Simulation summary

crystal  space group  case  measured  method  remark  result
ZrMo2O8  C2/c  -  -  DFT-HSE06  -  theoretical largest spacing between adjacent energy levels near the Fermi level 4.352 eV; theoretical highest occupied to lowest unoccupied eigenvalue gap 4.352 eV
AlAsGaP  No. 25  substitutional cadmium impurity at the aluminum site (Cd_Al), 1 of 8 replaced  -  mTASK  -  theoretical largest spacing between adjacent energy levels near the Fermi level 2.076 eV; theoretical highest occupied to lowest unoccupied eigenvalue gap 0.000 eV
rutile germania  No. 136  -  band gap 4.68 eV (rutile, 10 K, optical absorption)  DFT-HSE06  -  theoretical largest spacing between adjacent energy levels near the Fermi level 3.738 eV; theoretical highest occupied to lowest unoccupied eigenvalue gap 3.738 eV
Ge2O7ScY  No. 5  neutral oxygen-site vacancy (V_O) (site 3 of 4), 33 atoms per supercell  -  DFT-HSE06  -  theoretical largest spacing between adjacent energy levels near the Fermi level 4.580 eV; theoretical highest occupied to lowest unoccupied eigenvalue gap 4.580 eV
strontium monofluorophosphate (SrPO3F)  No. 14  neutral oxygen-site vacancy (V_O) (site 2 of 3), 24 atoms per supercell  -  DFT-HSE06  -  theoretical largest spacing between adjacent energy levels near the Fermi level 6.143 eV; theoretical highest occupied to lowest unoccupied eigenvalue gap 6.143 eV
AlAsGa2Sb2  No. 6  -  -  DFT-HSE06  -  theoretical largest spacing between adjacent energy levels near the Fermi level 0.714 eV; theoretical highest occupied to lowest unoccupied eigenvalue gap 0.714 eV
BaIn2O4  No. 227  -  BaIn2O4 (monoclinic, P21/c): band gap 2.8 eV (powder, diffuse reflectance)  RS-DDH  -  theoretical largest spacing between adjacent energy levels near the Fermi level 3.646 eV; theoretical highest occupied to lowest unoccupied eigenvalue gap 3.646 eV
zinc telluride (ZnTe)  No. 181  substitutional mercury impurity at the zinc site (Hg_Zn), 3.7% Hg doping  undoped ZnTe (F-43m): band gap 2.26 eV  DFT-HSE06  -  theoretical largest spacing between adjacent energy levels near the Fermi level 1.175 eV; theoretical highest occupied to lowest unoccupied eigenvalue gap 1.175 eV
BaSe4SrTi  No. 11  -  -  DFT-r2SCAN  -  theoretical largest spacing between adjacent energy levels near the Fermi level 2.086 eV; theoretical highest occupied to lowest unoccupied eigenvalue gap 2.086 eV
Al2As4BGa  No. 25  -  -  DFT-r2SCAN  -  theoretical largest spacing between adjacent energy levels near the Fermi level 0.964 eV; theoretical highest occupied to lowest unoccupied eigenvalue gap 0.964 eV
B2CsO6Ta  No. 31  substitutional hafnium impurity at the tantalum site (Hf_Ta), 1 of 4 replaced  -  PBEsol0  -  theoretical largest spacing between adjacent energy levels near the Fermi level 3.424 eV; theoretical highest occupied to lowest unoccupied eigenvalue gap 2.712 eV; total magnetization of the cell 1 μB; largest atomic spin magnetic moment 0.815 μB
AgBaNaS4Sn  No. 82  neutral tin-site vacancy (V_Sn), 32 atoms per supercell  -  TASK  -  theoretical largest spacing between adjacent energy levels near the Fermi level 1.775 eV; theoretical highest occupied to lowest unoccupied eigenvalue gap 0.316 eV
LiHFeAsO5  P-1  Cd substituting for Li, 1 in 4  -  DFT-HSE06  not the ground state  theoretical largest spacing between adjacent energy levels near the Fermi level 2.323 eV; theoretical highest occupied to lowest unoccupied eigenvalue gap 0.304 eV; total magnetization of the cell 19 μB; largest atomic spin magnetic moment 4.213 μB
Co5Nb4Sb5  No. 82  -  -  B3PW91  -  theoretical largest spacing between adjacent energy levels near the Fermi level 1.971 eV; theoretical highest occupied to lowest unoccupied eigenvalue gap 1.971 eV
CoGeLi2S4  No. 7  -  -  AK13  -  theoretical largest spacing between adjacent energy levels near the Fermi level 1.859 eV; theoretical highest occupied to lowest unoccupied eigenvalue gap 1.859 eV
magnesium sesquicarbide (Mg2C3)  No. 12  -  -  DFT-HSE06  -  theoretical largest spacing between adjacent energy levels near the Fermi level 2.332 eV; theoretical highest occupied to lowest unoccupied eigenvalue gap 2.332 eV
O2PdRb2  No. 71  substitutional nitrogen impurity at the oxygen site (N_O), 1 of 14 replaced  -  DFT-HSE06  -  theoretical largest spacing between adjacent energy levels near the Fermi level 2.140 eV; theoretical highest occupied to lowest unoccupied eigenvalue gap 2.140 eV; total magnetization of the cell 1 μB; largest atomic spin magnetic moment 0.593 μB
BaSrTe2  P4/mmm  neutral Sr-on-Ba antisite, 32-atom cell  -  DFT (LDA)  -  theoretical largest spacing between adjacent energy levels near the Fermi level 2.041 eV; theoretical highest occupied to lowest unoccupied eigenvalue gap 2.041 eV
Cd3Zn5Se8  Pmm2  neutral Cd-on-Zn antisite (site 1 of 5), 32-atom cell  -  DFT-r2SCAN  -  theoretical largest spacing between adjacent energy levels near the Fermi level 1.401 eV; theoretical highest occupied to lowest unoccupied eigenvalue gap 1.401 eV
Cd3ZnS4  P3m1  neutral S vacancy (site 2 of 8), 48-atom cell  -  DFT-HSE06  -  theoretical largest spacing between adjacent energy levels near the Fermi level 2.385 eV; theoretical highest occupied to lowest unoccupied eigenvalue gap 2.385 eV
Ga2In3N8Sc3  No. 8  neutral indium-site vacancy (V_In) (site 2 of 3), 48 atoms per supercell  -  DSH  doubtful: the moment doesn't fit the electron count, so bands are partly filled on this k-mesh  theoretical largest spacing between adjacent energy levels near the Fermi level 0.912 eV; theoretical highest occupied to lowest unoccupied eigenvalue gap 0.000 eV; total magnetization of the cell 2 μB; largest atomic spin magnetic moment 0.600 μB
RbTlIn2I4  P2/m  -  -  optPBE-vdW  -  theoretical largest spacing between adjacent energy levels near the Fermi level 2.035 eV; theoretical highest occupied to lowest unoccupied eigenvalue gap 2.035 eV
Cd7S2Se3Te2  No. 8  substitutional chlorine impurity at the tellurium site (Cl_Te) (site 1 of 2), 1 of 6 replaced  -  DFT-HSE06  -  theoretical largest spacing between adjacent energy levels near the Fermi level 0.534 eV; theoretical highest occupied to lowest unoccupied eigenvalue gap 0.000 eV
Ga2InO6Sc  No. 8  -  -  SCAN+rVV10  -  theoretical largest spacing between adjacent energy levels near the Fermi level 2.623 eV; theoretical highest occupied to lowest unoccupied eigenvalue gap 2.623 eV